- CrCo2CuN (P4/mmm): PBEsol theoretical density 8.048 g/cm³, average nearest-neighbour interatomic distance 2.005 Å, unit-cell edge length a 3.694 Å, cell length c 3.741 Å, avg. NN distance at the Cu site (12 neighbors) 2.623 Å
- HfZrO4 (Pm): MACE-MPA-0 (machine-learned potential) modulus of rigidity (Hill average) 85.94 GPa, isotropic Young's modulus in the Voigt–Reuss–Hill (VRH) scheme 228.4 GPa, ν_VRH 0.329, polycrystalline longitudinal sound velocity 6.495 km s⁻¹, aggregate shear-wave velocity V_S 3.279 km s⁻¹, Debye temperature Θ_D from the average sound velocity 484.1 K
- Ge3Sn2SeTe4 (Imm2), +3% biaxial strain in the (001) plane, other dimensions held: HSE06 calculated smallest valence-to-conduction band gap at the same k-point 0.445 eV, E_strained − E_unstrained 16.48 meV atom⁻¹, mean in-plane stress (negative in compression) 2.917 GPa
- BAl3SbAs3 (P3m1): r²SCAN calculated band gap 0.0 eV
- HfAlPd6 (P4/mmm): PET-OMat-S (machine-learned potential) (remark: without LO-TO splitting) highest phonon wavenumber at q = 0 (without LO–TO splitting) 234 1/cm
- Fe3In (P63/mmc): SevenNet-0 (machine-learned potential) modulus of rigidity (Hill average) 24.71 GPa, isotropic Young's modulus in the Voigt–Reuss–Hill (VRH) scheme 68.40 GPa, elastic stiffness coefficient c11 126.1 GPa, elastic stiffness coefficient c12 94.19 GPa, elastic stiffness coefficient c13 75.39 GPa, elastic stiffness coefficient c33 143.4 GPa
- Y2AsPO6 (R3m): HSE06 calculated smallest valence-to-conduction band gap at the same k-point 4.893 eV
- InGaZnO4 (R3m), +3% biaxial strain in the (11-20) plane: r²SCAN (remark: doubtful) harmonic mean of the directional hole effective masses 1.169 mₑ
- BaAgZn6 (P4/mmm): PET-OMAD-S (machine-learned potential) E_form -0.1 eV/atom
- ZrTaC2 (P-3m1): PBEsol compression modulus 287 GPa
- Cr3WTi2C6 (C2/m), -4.5% uniaxial strain along [010], other dimensions held: PBEsol magnetic moment 0.0 μB per atom
- Ag4HgGe2O7 (Cc): MACE-MPA-0+D3(BJ) (machine-learned potential) E_form -0.9 eV/atom
- Mn5Fe2Co7 (P4/mmm): HSE06 (remark: doubtful: the cell isn't fully relaxed) calculated band gap 0.0 eV
- HfTaPt2S8 (P2/m): rev-vdW-DF2 atomic volume 20 Å3/atom
- Ga4Al3N2As5 (Imm2): HSE06 calculated band gap 0.6 eV
- Co3Ga (Pm-3m): PBEsol+SOC density of electronic states g(E) within roughly 0.2 eV on either side of the Fermi level 1.606 states/eV per atom, highest spin magnetic moment among all atomic sites 1.332 μ_B, maximum on-site orbital magnetic moment (absolute value) 0.098 μ_B
- LaSnTe3 (P-31m): revM06 calculated smallest valence-to-conduction band gap at the same k-point 2.436 eV
- In2O6BrCl (R3m): PBEsol calculated smallest valence-to-conduction band gap at the same k-point 3.155 eV
- Mn2Cu9Sb (P4/mmm), at 3 GPa: PBEsol+SOC density of electronic states g(E) within roughly 0.4 eV on either side of the Fermi level 0.540 states/eV per atom, highest spin magnetic moment among all atomic sites 3.609 μ_B, maximum on-site orbital magnetic moment (absolute value) 0.012 μ_B
- GaAl4AsSb4 (Imm2): HSE06 calculated band gap 1.3 eV
- C6H11NO5 (P1): rVV10 atomic volume 8 Å3/atom; vs experimental value: volume = 8.15 Å³/atom (150 K, diffraction)
- Ti4Co3IrP4 (P-43m): PET-OMat-S (machine-learned potential) E_form -1.0 eV/atom
- Zr8MnNi (C2/m), -1.5% uniaxial strain along [010]: r²SCAN density of electronic states g(E) within roughly 0.2 eV on either side of the Fermi level 1.077 states/eV per atom, E_strained − E_unstrained 1.992 meV atom⁻¹, tension-positive uniaxial stress -2.289 GPa
- Ti2VPtN (P4/mmm), -1% biaxial strain in the (110) plane: PBEsol+DMFT long-time d-shell moment in the paramagnet (maximum over sites) 0.627 μ_B, largest equal-time local magnetic moment of any d shell 1.942 μ_B, m*/m_band 1.518
- C2H6Se6 (P21/c): HSE06+D3 calculated band gap 1.4 eV
- Cu2HgSiSeTe3 (Cm), +3% biaxial strain in the (100) plane, other dimensions held: MACE-MPA-0 (machine-learned potential) E_strained − E_unstrained 16.07 meV atom⁻¹, mean in-plane stress (negative in compression) 2.896 GPa
- Pt3Au2Ga2 (R-3m): HSE06 compression modulus 157 GPa
- NbS (Fm-3m): GFN1-xTB (tight binding) density of electronic states g(E) within roughly 0.2 eV on either side of the Fermi level 4.353 states/eV per atom, mean carrier speed at the Fermi energy 1.004 10⁵ m/s
- Sc2C (P-3m1), at 8 GPa: AM05 reflectance R at λ = 589 nm 39.52 %, n(589 nm) 2.511, k at 589 nm 2.068, n(193 nm) 1.784, k at 193 nm 1.825
- NbNi2Zn3 (P4/mmm): r2SCAN-L calculated band gap 0.0 eV
- C6H10O6 (C2), at 6 GPa: ωB97X calculated smallest valence-to-conduction band gap at the same k-point 11.30 eV
- LaRh2O6 (P-31m), -2.4% biaxial strain in the (10-10) plane: MACE-MPA-0 (machine-learned potential) atomic volume 13 Å3/atom